r²SCAN+U run on NiMnIO6 in C2/c finished: volume = 11 Å³/atom
r2SCAN run on Pd2TaIn in P4/mmm finished: volume = 17 Å³/atom
r2SCAN run on La5AgS8 in I-4 finished: volume = 24 Å³/atom
r²SCAN+rVV10 run on Cs3RbNp2Te6 in C2/m finished: volume = 43 Å³/atom
r2SCAN run on Mg5Au6Sn in Cmmm finished: volume = 18 Å³/atom
r²SCAN+rVV10 run on NbSeCl in R3m finished: volume = 21 Å³/atom
r2SCAN run on Ti3Mn3GeSi2 in P-62m finished: volume = 15 Å³/atom
r²SCAN+rVV10 run on LiTlAl2Br8 in P-3 finished: volume = 29 Å³/atom
r²SCAN+rVV10 run on Fr2U3S6 in C2/m finished: volume = 33 Å³/atom
r2SCAN run on Hf3PSe3 in I4132 finished: volume = 21 Å³/atom
r2SCAN run on Ta3Mo2Rh in P4/mmm finished: volume = 16 Å³/atom
r2SCAN run on CoInSb in F-43m finished: volume = 20 Å³/atom
r2SCAN run on TiZn2 in Fd-3m finished: volume = 15 Å³/atom [observed: TiZn2 (P63/mmc): volume 15.19 Å³/atom (diffraction)]
r2SCAN run on Ni6CuGa5 in Cmmm finished: volume = 12 Å³/atom
r²SCAN+rVV10 run on CdSnBi2 in Fm-3m finished: volume = 28 Å³/atom
r2SCAN run on Sn3PS4F3 in R3 finished: volume = 26 Å³/atom
r²SCAN+U+rVV10 run on CsDyMnBr6 in P312 finished: volume = 39 Å³/atom
r2SCAN run on CaLa2SnO6 in R-3 finished: volume = 14 Å³/atom
r2SCAN run on BaSr2Pt9 in R-3m finished: volume = 20 Å³/atom
r²SCAN+rVV10 run on C13H13Br3O3 in P-1 finished: volume = 11 Å³/atom
r2SCAN run on YbFeNiGe2 in I-4m2 finished: volume = 16 Å³/atom
r²SCAN+rVV10 run on Tl2CeSe2Cl2 in I4/mmm finished: volume = 34 Å³/atom
r2SCAN run on Zr4Rh in Cc finished: volume = 21 Å³/atom
r2SCAN run on Am2O3 in P-3m1 finished: volume = 15 Å³/atom [observed: Am2O3 (Ia-3): volume 16.77 Å³/atom (diffraction)]